Computed values

compound; space group; case; method; result; experimental value
MnP-type PdSi; Pnma; -; DFT (PBE); density of states at the Fermi level 0.263 states/eV per atom; -
AlN; F-43m; -; DFT-LDA; calculated minimum direct band gap 4.614 eV; AlN (F-43m): smallest direct gap = 5.93 eV (film, spectroscopic ellipsometry)
Al₂CuAg(1 0 0); Imm2; 4.4 Å film; r2SCAN meta-GGA; calculated band-gap energy 0.0 eV; -
2H-WSSe; -; two-dimensional (2D) nanosheet, 1 layer; PBE+D3(BJ); "average distance from each atom to its closest neighbor 2.455 Å; out-of-plane distance between the outermost atoms 3.261 Å; lattice parameter a 3.221 Å"; -
demicheleite-(Br) (BiSBr); -; Te replacing Br, 12.5% Te; HSE06+D3(BJ); "calculated E_LUMO − E_HOMO 0.912 eV; total spin magnetic moment of the cell 1 μ_B; highest spin magnetic moment among all atomic sites 0.456 μ_B"; -
Al₅Ga₃Sb₈; Cm; -; r2SCAN meta-GGA; reciprocal of the direction-averaged inverse hole effective mass 0.138 mₑ; -
MgZn4S5; I-4; (100) surface, 4.3 Å film; PBEsol+D3; calculated band-gap energy 2.3 eV; -
Th2Zn; I4/mcm; -; DFT (PBEsol); cell volume per atom 26 Å³ per atom; volume = 27.15 Å³/atom (diffraction)